formula, space group, case, functional, remark, result, measured
NaSrCdBi, "F-43m, cubic", -, vdW-DF2, without LO-TO splitting, ω_max(Γ) 105 cm-1, -
HfSiO4, I41/amd, at 5 GPa, r²SCAN, without LO-TO splitting, ω_max(Γ) 1060 cm-1, "HfSiO4 (I41/amd) at ambient pressure: highest zone-centre phonon 1022 cm⁻¹ (powder, Raman spectroscopy)"
AuCu3Hg4, "P4/mmm, tetragonal", -, r²SCAN, -, atomic volume 17 Å3/atom, -
Ta2W2CN3, "Pm, monoclinic", -, GGA-PBEsol, -, ΔEf -0.8 eV atom⁻¹, -
2H-TaS2, -, -, r2SCAN+D3(BJ)-ATM, -, DOS within ~0.2 eV of EF 0.763 states/eV per atom, -
BaCd2AgZn, "I4mm, tetragonal", -, HSE, -, ΔEf -0.2 eV atom⁻¹, -
SrCaMgPAs, "Cmc21, orthorhombic", at 1 GPa, r2SCAN+rVV10, -, calculated lowest direct bandgap 1.663 eV, -
Al7P2As2Sb3, "I-4m2, tetragonal", -, r²SCAN, -, CBM effective mass 0.26 m_e, -